Q: What does r²SCAN+rVV10 give for FeGeS₂ (space group P2₁/m)?
A: The site magnetic moment (max.) is 2.98 μB, the net magnetization is 0.00 T and the energy of the lowest non-ferromagnetic order relative to the ferromagnetic state is -100 meV per magnetic atom.

Q: What does r²SCAN give for Al₂SiO₅ (space group Cmc2₁)?
A: The V/N is 13.0 Å³/atom.
Measurements on Al2SiO5 (P-1) find a volume of 9.17 Å³/atom (diffraction).

Q: What does r²SCAN give for L10 FePd (space group P4/mmm)?
A: The site magnetic moment (max.) is 3.26 μB, the net magnetization is 1.49 T, the abs(P(EF)) is 59 % and the energy of the lowest non-ferromagnetic order relative to the ferromagnetic state is 88 meV per magnetic atom.
In experiments on it, the ordered moment is 3.01 μB (for Fe, extrapolated from room temperature to 0 K, by neutron diffraction). In experiments on FePd (L1_0, P4/mmm), the saturation magnetisation is 1.37 T (298 K).

Q: What does r²SCAN+U give for Sr₃Cu₂Tc₃O₁₀ (space group P-1)?
A: The V/N is 12.2 Å³/atom.

Task: estimate the r²SCAN result for LaMoGa (space group Imma).
Answer: V/N 21.0 Å³/atom

Task: estimate the r²SCAN result for TiTaCo₆ (space group Fm-3m).
Answer: shear modulus 57 GPa and elastic modulus (E) 158 GPa

Task: estimate the r²SCAN result for the (203) surface of Mg₂NbN₃ (space group Cmcm) (remark: may be polar).
Answer: surface energy σ 1.68 J m-2

Task: estimate the r²SCAN+rVV10 result for MgAl₂Se₄ (space group I-42m).
Answer: V/N 24.9 Å³/atom

Task: estimate the r²SCAN result for Ti₄IrN₃ (space group P6₃/mmc).
Answer: V/N 10.9 Å³/atom

Task: estimate the r²SCAN+U result for Cr₃O₄ (space group I4₁/amd).
Answer: shear modulus 73 GPa and elastic modulus (E) 191 GPa

Q: What does r²SCAN+U+rVV10 give for AuCr2SbO4 (space group R3)?
A: The enthalpy of formation is -1.76 eV/atom.

Q: What does r²SCAN give for Sr2CuNiCoFeN4 (space group P1)?
A: The enthalpy of formation is -0.37 eV/atom.

Task: estimate the GGA-PBEsol result for NbCo₃P₂ (space group Amm2).
Answer: enthalpy of formation -0.84 eV/atom

Task: estimate the r²SCAN result for Ca₃CoO₄ (space group Pmmm).
Answer: crystallographic density Dx 3.99 g/cm³, energy above the convex hull of competing phases 45 meV atom⁻¹ and atomisation energy per atom 5.46 eV/atom

Task: estimate the r²SCAN+U+rVV10 result for TiCF₇ (space group I4/mmm) (remark: the magnetic order is undecided).
Answer: magnetic moment per atom 0.11 μB/atom

Q: What does HSE06 give for KCuTe (space group P6₃/mmc)?
A: The calculated band gap Eg is 1.74 eV.

Q: What does r²SCAN+rVV10 give for HfO(NO₃)₂ (space group P2₁/m)?
A: The crystallographic density Dx is 4.10 g/cm³, the energy above the convex hull of competing phases is 23 meV atom⁻¹ and the atomisation energy per atom is 4.93 eV/atom.

Task: estimate the r²SCAN result for TiO₂(H).
Answer: V/N 12.8 Å³/atom
As measured, TiO2 (P42/mnm) has a volume of 10.41 Å³/atom (diffraction).

Task: estimate the r²SCAN result for rhombohedral Al₄C₃.
Answer: bulk modulus K 171 GPa
Experiment gives it a bulk modulus of 233 GPa.

Task: estimate the r²SCAN+U result for CaMnTc₂O₆ (space group P4₂/nmc).
Answer: site magnetic moment (max.) 4.13 μB, net magnetization 0.00 T and energy of the lowest non-ferromagnetic order relative to the ferromagnetic state -181 meV per magnetic atom

Q: What does r²SCAN+rVV10 give for TaVSbTe₆ (space group C2/c)?
A: The calculated band gap Eg is 0.00 eV.

Q: What does r²SCAN give for NiBe₂ (space group I4/mmm)?
A: The enthalpy of formation is -0.32 eV/atom.

Q: What does r²SCAN give for Zr₉C (space group Pc)?
A: The crystallographic density Dx is 6.45 g/cm³, the energy above the convex hull of competing phases is 25 meV atom⁻¹, the atomisation energy per atom is 6.08 eV/atom and the density of states at the Fermi level is 0.67 per eV per atom.

Task: estimate the r²SCAN+rVV10 result for HfSiF8 (space group R-3m).
Answer: enthalpy of formation -3.58 eV/atom